Simulation summary

formula	symmetry	case	functional	remark	result
BaAu2GeS4	I222	-	DFT-r2SCAN	-	magnetic moment per atom 0.0 μB per atom
K3Tc4O12	P23, No. 195	-	r²SCAN+rVV10	the magnetic order is undecided	maximum local magnetic moment 0.18 μ_B; saturation magnetisation μ_0M_s 0.06 T; Fermi-level spin polarization magnitude 4 %; energy of the lowest non-ferromagnetic order relative to the ferromagnetic state 3 meV per magnetic atom
Sc3S4	C2/m	-	DFT-r2SCAN	-	magnetic moment per atom 0.0 μB per atom
Ag2ZnPtO4	P2/c, No. 13	-	DFT-HSE06	-	computed direct gap Eg^dir 2.41 eV; computed band gap including spin-orbit coupling 2.29 eV; ρ 8.62 g cm⁻³; E_hull (compound itself excluded from the hull) -47 meV atom⁻¹
Na2Sr2N	P-3m1, No. 164	-	DFT-r2SCAN	-	atomic volume 33 Å³/atom
Mg2SnGeN4	Pc, No. 7	-	DFT-r2SCAN	-	magnetic moment per atom 0.0 μB per atom
digallium pentatelluride (Ga2Te5)	C2/m, No. 12	-	r²SCAN+rVV10	-	formation enthalpy -0.3 eV per atom
TmGeO	P-3m1, No. 164	-	DFT-r2SCAN	4f levels left out	computed band gap Eg 0.7 eV
TaW7	Im-3m, No. 229	-	Eliashberg theory (on r²SCAN's linear response, with PBEsol's spin-orbit correction)	-	r2SCAN electronic specific heat coefficient γ, including any spin-orbit correction 7.67 mJ/(mol K²); anisotropic Eliashberg Tc with the r2SCAN functional (incl. SOC correction, if any) 0.0 K; dimensionless e-ph coupling constant 0.20; Tc (isotropic Migdal–Eliashberg) 0.0 K; λep⟨(ħω)²⟩ in r²SCAN, including any correction for spin–orbit coupling 82 meV²; r2SCAN logarithmically averaged phonon energy ħω_log, with the spin-orbit coupling correction if any 18.9 meV
Ti2Ta2O9(110) slab	P2/m, No. 10	-	DFT-r2SCAN	-	surface formation energy 0.7 J/m2
BiSbS3	Pnma, No. 62	carriers: electrons	HSE06 with spin-orbit coupling where it matters	-	electron band mass 0.56 m₀
Ba2PtTiO6	Fm-3m	-	DFT-r2SCAN	-	conduction-band density of states effective mass 3.83 m₀; DOS effective mass md* for holes 11.11 m₀; smallest splitting between the lowest and next conduction bands near the conduction band minimum 0.00 eV; m*e along the lightest axis 0.41 m₀; largest principal value of the conduction-band effective mass tensor 0.41 m₀; magnitude of the exchange splitting of the conduction band edge 0.00 eV
NdAsSe	Imm2	-	DFT-HSE06	4f levels left out	computed direct gap Eg^dir 0.43 eV
Sn5Ge	Ccce	-	DFT-r2SCAN	-	magnetic moment per atom 0.0 μB per atom
CuAlGeSiAs4	I-4, No. 82	pH: 7	a Pourbaix diagram (r²SCAN, with tabulated energies of ions and oxides)	-	Gibbs free energy relative to the stable Pourbaix phases at 1.23 V and pH 7 5.36 eV per atom; atomic fraction lost to dissolution or gas evolution at pH 7 and 1.23 V (excluding O and H) 62 %; Pilling–Bedworth ratio for the O-containing solids formed at pH 7 and 1.23 V 0.8
WReIrB6	Ama2, No. 40	-	DFT-r2SCAN	-	computed band gap Eg 0.0 eV